DFT results

Calculations on SiSn (P6<sub>3</sub>mc) (pressure: 2 GPa) with PBE0@PBE yield a theoretical min. direct gap of 1.331 eV.

Calculations on AlCuNi (P3m1) with PET-OMat-S (machine-learned potential) yield an elastic stiffness coefficient c<sub>44</sub> of 54.88 GPa, a ν<sub>H</sub> of 0.328, a longitudinal sound speed in the polycrystalline material of 5.530 km s⁻¹, a transverse sound velocity v<sub>t</sub> of the polycrystalline aggregate of 2.799 km s⁻¹ and a Debye temperature (elastic) of 403.2 K.

With SevenNet-l3i5 (machine-learned potential), we obtain for CdGa<sub>2</sub>GeN<sub>4</sub> (I-4) ((001) plane strained biaxially by +1.5%) a volume of 13 Å3/atom.

With PBEsol, we obtain for Br<sub>3</sub>Cs<sub>2</sub>I<sub>3</sub>Sn (Fmm2) (+1.5% shear deformation between [001] and [010]) (remark: doubtful: the gap is so narrow that the bands may be inverted) an effective mass of electrons of 0.23 m₀.

With PBE, we obtain for BiCl<sub>2</sub>N<sub>2</sub>Nb (Cmmm) a volume of 19 Å3/atom.

With LDA, we obtain for GeSc<sub>4</sub>Te<sub>7</sub> (P-3m1) a theoretical E<sub>gap</sub> of 0.5 eV.

Calculations on tungsten ditelluride (Pnma) with PET-MAD-S 1.6 (machine-learned potential) (remark: doubtful: it includes the strain energy of another functional's geometry) yield an E − E_2H of -39.38 meV/atom.

Calculations on potassium trisulfide (Cmc2<sub>1</sub>) with PBEsol (remark: without LO-TO splitting) yield a highest phonon wavenumber at q = 0 (without LO–TO splitting) of 448 1/cm.

Calculations on Cd<sub>4</sub>S<sub>3</sub>Se<sub>3</sub>Zn<sub>2</sub> (P3m1) with PBEsol yield a unit cell dimension a of 4.091 Å, a lattice parameter c of 20.31 Å, a mass density of 5.152 g/cm³, a mean nearest-neighbour (NN) spacing of 2.482 Å, a smallest first-neighbour distance of cadmium of 2.509 Å and a first-shell Cd bond distance (max.) of 2.636 Å.

With PBE, we obtain for GeLi<sub>6</sub>S<sub>8</sub>W (P-42m) an E<sub>form</sub> of -0.9 eV per atom.

Calculations on Au<sub>2</sub>CoNiSn<sub>4</sub> (C2/m) ((001)-plane biaxial strain: -4.5%, cell clamped out of plane) with r²SCAN yield an average DOS within approximately ±0.2 eV of the Fermi level of 0.398 states/eV per atom, a strain energy of 73.04 meV/atom and a mean in-plane stress (negative in compression) of -15.08 GPa.

With PET-OMat-S (machine-learned potential), we obtain for VO2 (P21/c) a bulk modulus B of 214 GPa. In the lab, it shows a bulk modulus of 194 GPa (monoclinic M1, single crystal, 300 K, single-crystal XRD equation of state).

Calculations on NbWS4 (R3m) (at 1.5 GPa) with PBE+D3(BJ) yield a volume of 17 Å3/atom.

With revTPSS, we obtain for B2 GaNi ((110) plane strained biaxially by -3%) a volume of 11 Å3/atom. Experiment gives unstrained GaNi (Pm-3m) a volume of 12.02 Å³/atom (diffraction).

Calculations on Bi2Sb2Se3Te3 (Cm) with PET-MAD-S 1.6+D3(BJ) (machine-learned potential) yield a lowest optical-branch frequency at the BZ center (negative for an imaginary mode) of 32.99 1/cm.

Calculations on O<sub>6</sub>PbSnSr<sub>2</sub> (P4/mmm) with r²SCAN (remark: doubtful: it includes the strain energy of another functional's geometry) yield an E<sub>form</sub> of -2.1 eV per atom.

With PBE, we obtain for InPd<sub>2</sub>Sb (Pmma) ((010) plane strained biaxially by -1%) an average DOS within approximately ±0.2 eV of the Fermi level of 0.430 states/eV per atom, a strain energy of 1.593 meV/atom and a mean in-plane stress (negative in compression) of -1.213 GPa.

With PBE, we obtain for beryllium oxide (P4<sub>2</sub>/mnm) ((001) plane strained biaxially by -1%) a theoretical min. direct gap of 7.241 eV. Measurements on unstrained BeO (bromellite, P63mc) find a band gap of 10.2 eV.

With PBE, we obtain for zinc blende cadmium telluride ((111)-plane biaxial strain: +3%, cell clamped out of plane) a lowest optical-branch frequency at the BZ center (negative for an imaginary mode) of 115.2 1/cm.

With r2SCAN+rVV10, we obtain for Ca2Zr2Se3Te3 (Amm2) an average DOS within approximately ±0.2 eV of the Fermi level of 0.200 states/eV per atom.

Calculations on Ba<sub>2</sub>NbO<sub>6</sub>Sc (P4/mmm) ((001)-plane biaxial strain: +4.5%, cell clamped out of plane) with PBEsol (remark: doubtful) yield an effective mass of electrons of 0.47 m₀.

Calculations on AlB3N4 (Pm) with rev-vdW-DF2 yield a unit cell dimension a of 4.472 Å, a unit cell dimension b of 2.631 Å, a lattice parameter c of 5.221 Å, a mass density of 3.147 g/cm³, a mean nearest-neighbour (NN) spacing of 1.543 Å and an angle β between the conventional lattice vectors a and c of 97.41 °.

With HSE03, we obtain for LiCo2O4 (Imma) (remark: not the ground state) a maximum spin magnetic moment on a single atom of 2.983 Bohr magnetons.

Calculations on MgGeN2 (R-3m) with PBE yield a static ε<sub>r</sub> of 24.